rhombohedral Bi₂O₃ (space group R3̄c), (0001)-oriented surface, 6.9 Å thick layer
functional: PBE+D3(BJ)
IP: 3.97 eV

tetragonal ZrTi₂N₃ (space group I4/mmm), tin-on-titanium substitution, sublattice concentration 1/10
functional: GGA-PBE
lattice parameter a: 3.137 Å
unit cell dimension c: 13.23 Å
doped-site bond distance d_avg, averaged over the 6 nearest neighbours: 2.233 Å
relative change in volume per atom: 2.397 %

InP, slab model of the (110) surface, roughly 8 Å in thickness, outermost P sites occupied by N
functional: BLYP
IP: 4.50 eV

ferroelectric NaNO₂, neutral oxygen vacancy, 32 atoms per supercell
functional: r²SCAN
remark: doubtful
maximum spin magnetic moment on a single atom: 0.917 μB

trigonal Ta₃NbV₂N₆ (space group P3)
functional: PET-OMAD-S (machine-learned potential)
formation energy from the elements: -1.25 eV atom⁻¹

moganite (SiO₂) (space group C2/c), (001)-oriented surface, 10.3 Å thick layer
functional: AM05
IP: 6.65 eV
experiment: SiO2 (amorphous): ionisation energy = 9.4 eV

trigonal Ta₂Nb₃Mo (space group P3̄m1)
functional: PET-OMat-S (machine-learned potential)
V/N: 17.8 Å³ per atom

tetragonal Li₃SbO₄ (space group I4/mmm), (100)-oriented surface, 8.3 Å thick layer
functional: GGA-PBEsol
IP: 6.01 eV

tetragonal In₃P₂As (space group I4̄m2), (100)-oriented surface, 4.3 Å thick layer
functional: HSE
IP: 5.65 eV

rhombohedral InPb (space group R3̄m)
functional: RPBE
electronic DOS in a window of about ±0.2 eV centered on the Fermi energy: 0.458 states/eV per atom
average v_F: 11.88 10⁵ m/s

monoclinic W₃MoS₇Te (space group Cm)
functional: PET-OMAD-S+D3(BJ) (machine-learned potential)
formation energy from the elements: -0.91 eV atom⁻¹

orthorhombic GeSiO₄ (space group C222₁), (110)-oriented surface, 15.0 Å thick layer
functional: GGA-PBE
remark: doubtful: it includes the strain energy of another functional's geometry
E_surf: 1.00 J/m^2

hexagonal WSi₂
functional: HSE
calculated energy band gap: 0.49 eV
experiment: WSi2 (hexagonal, P6222): band gap = 0.4 eV (film, thermal gap from intrinsic region above 800 K, metastable phase, sheet resistivity vs temperature)

Al2O3 (space group R-3), (11-20) surface, 4.8 Å film
functional: GGA-PBEsol
CBM depth below vacuum: 3.50 eV
experiment: Al2O3 (amorphous): electron affinity = 3 eV

AlN, slab model of the (0001) surface, ~15 Å thick
functional: GGA-PBEsol
CBM depth below vacuum: 1.97 eV

monoclinic LiAsSe₂ (space group Cc)
functional: GGA-PBE
remark: doubtful
total (electronic + ionic) dielectric constant: 22.0

cubic PbGe (space group F4̄3m)
functional: LDA
remark: doubtful: it includes the strain energy of another functional's geometry
formation energy from the elements: 0.31 eV atom⁻¹

Sc4GaN5 (space group R-3m), neutral Sc vacancy (site 2 of 2), 40-atom cell, from the pure elements
functional: GGA-PBE
E_f: 8.85 eV

orthorhombic BaSrTiSnO₆ (space group Pmmm)
functional: GGA-PBEsol
calculated energy band gap: 2.78 eV

Nb2VSnO8 (space group Imm2)
functional: r²SCAN
formation energy from the elements: -2.59 eV atom⁻¹

monoclinic Au₃CuSn₄ (space group C2/m), (100)-oriented surface, 5.4 Å thick layer
functional: PBEsol+D3(BJ)
remark: doubtful: it includes the strain energy of another functional's geometry
E_surf: 1.58 J/m^2

orthorhombic CsKPb₂Br₆ (space group Amm2)
functional: GGA-PBEsol
calculated energy band gap: 1.87 eV

monoclinic SnPtS₄ (space group C2/m)
functional: PBE+D3(BJ)
V/N: 20.1 Å³ per atom

rhombohedral Na₄Sb₄Se₇S (space group R3m)
functional: PET-OMat-S (machine-learned potential)
highest Γ-point phonon frequency of the simulation cell: 198.5 cm⁻¹

θ-TaN
functional: LDA
electronic DOS in a window of about ±0.4 eV centered on the Fermi energy: 0.059 states/eV per atom

C49-TiSi₂, (001)-oriented surface, 3.6 Å thick layer
functional: PET-OMat-S (machine-learned potential)
E_surf: 1.65 J/m^2

orthorhombic Mn₂CoO₃ (space group Immm), (001)-oriented surface, 8.9 Å thick layer
functional: GGA-PBEsol
WF: 3.79 eV

orthorhombic Al₃PAs₂ (space group Imm2), (010)-oriented surface, 18.0 Å thick layer
functional: PW91
remark: doubtful: it includes the strain energy of another functional's geometry
E_surf: 0.74 J/m^2

monoclinic ThTe₂I₂ (space group C2/m), ultrathin sheet, 3 layers thick
functional: HSE
calculated smallest direct gap: 1.718 eV

trigonal WMoTe₄ (space group P3̄m1), scandium-on-molybdenum substitution, doped with 16.7% scandium
functional: GGA-PBEsol
remark: doubtful: the moment doesn't fit the electron count, so bands are partly filled on this k-mesh
net μ_spin per cell: 1.624 μB
maximum spin magnetic moment on a single atom: 0.415 μB

trigonal MgSiN₂ (space group P3m1), (112̄0)-oriented surface, 4.7 Å thick layer
functional: HSE06@PBE
calculated energy band gap: 2.77 eV
experiment: bulk MgSiN2 (wurtzite-type superstructure, orthorhombic, Pna21): band gap = 5.6 eV (powder, X-ray absorption and emission spectroscopy)

monoclinic Ni₂GeSi (space group P2₁/m), (001)-oriented surface, 11.5 Å thick layer
functional: GGA-PBE
mean NN distance: 2.312 Å
distance between the top and bottom atomic planes of the slab: 10.45 Å
shortest interatomic distance: 2.270 Å